DFT results

Calculations on Zn2Sn4SeTe5 in P3m1 with PET-OMat-S (machine-learned potential) yield a volume of 30.6 Å³ per atom.
With SevenNet-0+D3(BJ) (machine-learned potential), we obtain for TiSnPtS6 in R3 (remark: doubtful: it relaxed to a cell whose proportions differ from the given one's by over 8%) a lowest optical phonon at the zone centre (negative if imaginary) of 57.04 cm⁻¹.
With PBEsol, we obtain for Y3PS2 in Immm a density of states within about 0.2 eV of the Fermi level of 0.355 states/eV per atom, a shear modulus (Hill average) of 59.82 GPa, a Young's modulus (Hill average) of 149.3 GPa, a Poisson's ratio (Hill average) of 0.248, a longitudinal speed of sound in a polycrystal of 6.105 km/s and a transverse speed of sound in a polycrystal of 3.535 km/s.
With PBEsol, we obtain for GaCo2Fe in Fm-3m ((001) biaxial strain, ε = +2.4%) a calculated band gap of 0.00 eV. Experiment gives unstrained GaCo2Fe (Fm-3m) a band gap of 0 eV (metallic, no gap).
With r2SCAN+rVV10, we obtain for Sn3TeSe5 in R3 ((0001) biaxial strain, ε = +0.75%) a volume of 27.7 Å³ per atom.
With PBEsol, we obtain for Sn3Ni2 in P-3m1 (at the lattice parameters of Ni2In3) a lowest optical phonon at the zone centre (negative if imaginary) of 68.90 cm⁻¹, a resistivity from phonons at 300 K (in the basal plane) of 33.57 μΩ cm, a resistivity from phonons at 300 K (along c) of 27.53 μΩ cm, an electron-phonon coupling constant λ of 0.764 and an electrons' mean free path at 300 K of 3.684 nm.
With HISS, we obtain for SnMgSSe in C2/m a volume of 22.7 Å³ per atom.
With PBEsol, we obtain for SrPdNi in Imma an elastic Debye temperature of 278.6 K.
With PBEsol, we obtain for PdCo4Fe in P2/m a density of states within about 0.2 eV of the Fermi level of 0.911 states/eV per atom, a spin polarisation near the Fermi level of -67.61 %, a shear modulus (Hill average) of 100.5 GPa, a Young's modulus (Hill average) of 262.2 GPa, a largest spin moment on one atom of 2.713 μB and a Poisson's ratio (Hill average) of 0.304.
Calculations on ZnCdSi2P3As in P1 with PBEsol yield a volume of 20.4 Å³ per atom.
Calculations on Na3IF2 in P-3m1 with SOGGA11 yield an elastic Debye temperature of 243.8 K.
With PBEsol, we obtain for GaIn5P6 in C222 a volume of 24.4 Å³ per atom.
With PET-OMat-S (machine-learned potential), we obtain for CdHg3TeSe3 in Cm a volume of 32.1 Å³ per atom.
With HSE06, we obtain for ZrPbSc2O6 in R3 a volume of 13.0 Å³ per atom.
Calculations on Cd4S3Te in Cmmm with SevenNet-0 (machine-learned potential) (remark: without LO-TO splitting) yield a highest zone-center phonon of 235 cm⁻¹.
Calculations on Y2Si3 in Fdd2 with rSCAN (remark: doubtful: it includes the strain energy of another functional's geometry) yield a formation energy of -0.66 eV per atom.
Calculations on GaAlLi2Se4 in I-4 with PBEsol (remark: without LO-TO splitting) yield a highest zone-center phonon of 356 cm⁻¹.
Calculations on TlAlSc2 in Fm-3m with HSE06 yield a volume of 21.3 Å³ per atom.
With OFR2, we obtain for Be2SeTe in I-42d ((100) biaxial strain, ε = +1.5%) an energy relative to the unstrained cell of 3.155 meV/atom and a mean in-plane stress, positive in tension of 1.714 GPa.
Calculations on Zn2Mg2S3Te in Amm2 (external pressure of 2 GPa) with r2SCAN yield a lowest optical phonon at the zone centre (negative if imaginary) of 49.93 cm⁻¹.
Calculations on InAlBaO4 in P6_3 with r2SCAN yield a formation energy of -2.64 eV per atom.
Calculations on CaWSe4 in I41/a with PBEsol yield an elastic constant C13 of 29.14 GPa, an elastic constant C33 of 39.71 GPa, an elastic constant C44 of 7.89 GPa, a Poisson's ratio (Hill average) of 0.378, a longitudinal speed of sound in a polycrystal of 2.996 km/s and a transverse speed of sound in a polycrystal of 1.329 km/s.
Calculations on In2Al2AsSb3 in R3m with MACE-MPA-0 (machine-learned potential) yield an elastic constant C44 of 17.31 GPa, a Poisson's ratio (Hill average) of 0.304, a Vickers hardness (empirical estimate) of 3.079 GPa, a longitudinal speed of sound in a polycrystal of 3.869 km/s, a transverse speed of sound in a polycrystal of 2.052 km/s and an elastic Debye temperature of 217.3 K.
Calculations on Y2Zn6Sn in P-3m1 with LDA yield a density of states within about 0.2 eV of the Fermi level of 0.626 states/eV per atom.